Simulation summary

DFT (r2SCAN) predicts that SnBiSbTe$_4$ (R3m, No. 160) (remark: doubtful: it includes the strain energy of another functional's geometry) has an enthalpy of formation of -0.22 eV atom⁻¹.
DFT-PBE gives $\mathrm{Ge_{As}}$ in c-BAs (sublattice concentration 1/16) (remark: doubtful: the k-points may have missed a band edge, or a crossing of bands) a computed largest spacing between adjacent energy levels near the Fermi level of 1.215 eV. When undoped BAs (F-43m) is measured, the band gap is 1.8 eV (approximate value).
PBE+D4 predicts that neutral $\mathrm{Vac_{Te}}$ in Cd$_2$Hg$_2$Se$_3$Te (Pm, No. 6) (32-atom cell, μ$_i$ = μ$_i$(pure element)) (remark: doubtful: it includes the strain energy of another functional's geometry) has a formation enthalpy of 0.93 eV.
PET-MAD-S 1.6 (machine-learned potential) gives Li4AgCl5 (I4/mmm) an enthalpy of formation of -1.78 eV atom⁻¹.
DFT-PBE gives the (11-20) surface of PtSeTe (P3m1) (3.9 Å film) an electron affinity of 4.19 eV.
DFT (r2SCAN) predicts that a 2D slab of β-PbO (layer count 2) has an ionisation energy of 4.92 eV.
WC gives HfTiSi$_2$(010) (P2$_1$/m, No. 11) (film thickness 7.4 Å) (remark: doubtful: it includes the strain energy of another functional's geometry) a specific surface energy of 2.06 J m⁻².
GFN1-xTB (tight binding) predicts that Si7Ge (Cm) has an average volume per atom of 22.3 A^3/atom.
MACE-MPA-0+D3(BJ) (machine-learned potential) gives a neutral O vacancy (next to 1 Sn and 1 Ti) in Ba2SnTiO6 (Amm2) (30-atom cell, from the pure elements) a formation enthalpy of 4.19 eV.
SevenNet-l3i5 (machine-learned potential) predicts that a neutral O vacancy (site 4 of 6) in Hf3NbO8 (Pmm2) (24-atom cell, from the pure elements) has a formation enthalpy of 4.54 eV.
Stillinger-Weber (force field) predicts that ZnCdHg$_2$S$_4$ (P$\bar{4}$2m, No. 111) has an isotropic aggregate V$_S$ of 2.110 km s⁻¹ and an elastic Debye temperature θ$_D$ of 244.9 K.
revPBE+D3(BJ) gives neutral $\mathrm{Vac_{P}}$ in GaAlP$_2$ (P$\bar{4}$m2, No. 115) (supercell of 32 atoms) (remark: doubtful) a total magnetic moment per cell of 0.467 μB and a largest single-site spin moment (m$_{max}$) of 0.096 μB.
r2SCAN0 predicts that ZrTiO$_4$ (Pmma, No. 51) has a computed bandgap energy of 4.64 eV. As measured, ZrTiO4 (alloy, Pbcn) has a band gap of 3.65 eV (diffuse reflectance at room temperature).
DFT-PBEsol predicts that CsCuZrN2 (P-4m2) has an average volume per atom of 19.3 A^3/atom.
MACE-MPA-0 (machine-learned potential) predicts that neutral $\mathrm{Br_{i}}$ in CsCl-type CsBr (Br-rich limit, 32-atom supercell) has a formation enthalpy of 0.44 eV.
DFT-PBE predicts that $\mathrm{Si_{Ge}}$ (next to 1 Al, 4 In and 4 Mn) in InMn$_2$AlGe$_2$ (P4mm, No. 99) (25% Si doping) has a lattice parameter a of 3.978 Å, a lattice parameter c of 6.074 Å, a mean distance between the dopant and its 9 nearest neighbours of 2.677 Å and a change in cell volume per atom of -2.151 %.
DFT-PBE predicts that the (11-20) surface of Pb2CGe (R3m) (4.1 Å film) has an ionisation energy of 4.40 eV.
DFT-PBEsol gives Sn$_4$Si$_3$GeO$_{16}$ (Immm, No. 71) an enthalpy of formation of -2.02 eV atom⁻¹.
revPBE predicts that $\mathrm{Ni_{Be}}$ (4-fold site) in CaBe$_2$Ge$_2$ (Cmme, No. 67) (sublattice concentration 1/12) has a density of states N(E) averaged over approximately E$_F$ ± 0.4 eV of 0.231 states/eV per atom.
DFT-PBEsol predicts that Ta$_2$NbC$_3$(010) (Immm, No. 71) (film thickness 4.4 Å) (remark: doubtful) has a density of states N(E) averaged over approximately E$_F$ ± 0.2 eV of 0.354 states/eV per atom.
vdW-DF-cx gives TiO$_2$-B(100) (film thickness 17.5 Å) (remark: doubtful: it includes the strain energy of another functional's geometry) a specific surface energy of 1.74 J m⁻². When TiO2 (rutile, P42/mnm) is measured, the mean surface energy is 2.2 J/m² (calorimetry).
PBE+D3(BJ) predicts that the (100) surface of GeSiO4 (Cmmm) (9.1 Å film) (remark: doubtful: it includes the strain energy of another functional's geometry) has a specific surface energy of 1.71 J m⁻².
DFT-PBE predicts that Ag$_3$Sb (Pm$\bar{3}$m, No. 221) has an average volume per atom of 19.8 A^3/atom. Experiment gives Ag3Sb (Pmm2) a volume of 18.93 Å³/atom (diffraction).
PW91 gives NaSb(001) (P2$_1$/c, No. 14) (film thickness 16.4 Å) an ionisation energy of 3.47 eV.